Simulation summary

Formula	Symmetry	System	Theory	Volume [Å³ per atom]	measured
monoclinic SiP2N4S	P2_1	-	r²SCAN+rVV10	13	-
Sc9B	P-6m2	-	r²SCAN	23	-
Hf2TaC	P21/m	-	r²SCAN	17	-
monoclinic Ca3Ga3As4	C2/m	-	r²SCAN	24	-
monoclinic Bi4Fe2O9	C2	-	r²SCAN+rVV10	15	-
trigonal Pd3Sb2S6	P-3m1	-	vdW-DF3-opt2	21	-
orthorhombic YScMnNiIr	Pnma	-	r²SCAN	18	-
orthorhombic K3Li2Ti2F11	Pmma	-	r²SCAN+U	13	-
InVO4	Pbcn	-	r²SCAN	11	InVO4 (Cmcm): volume = 13.53 Å³/atom (diffraction)
triclinic GaSiO2	P1	-	r²SCAN	16	-
NaCl-type MgSe	-	NM calculation	r²SCAN	20	-
NiSb2	Pnnm	no spin	r²SCAN+rVV10	21	NiSb2 (Pnnm): volume = 19.00 Å³/atom (diffraction)
monoclinic KAlBi	P2_1/c	-	r²SCAN	35	-
hexagonal La7B	P6_3/mmc	-	r²SCAN	36	-
triclinic TiMoO4F2	P1	-	r²SCAN+rVV10	13	-
trigonal Mn2GeTaSe6	P3	-	r²SCAN+rVV10	23	-
monoclinic MgSi2Se5	C2/m	-	r²SCAN+rVV10	26	-
tetragonal PtGaSi2	I4/mmm	-	r²SCAN	17	-
ZnAl3O5	C2/m	-	r²SCAN	10	-
triclinic CuZrO3	P-1	-	r²SCAN	11	-
Sc3GaN4	Pmn21	-	r²SCAN	11	-
rhombohedral FeO(OH)	R3m	-	r²SCAN+U	9	FeO(OH) (Cmc21): volume = 9.31 Å³/atom (diffraction)
monoclinic Sr3WTe5	P2/m	-	r²SCAN	34	-
orthorhombic LaV3SiBi	Amm2	-	r²SCAN	21	-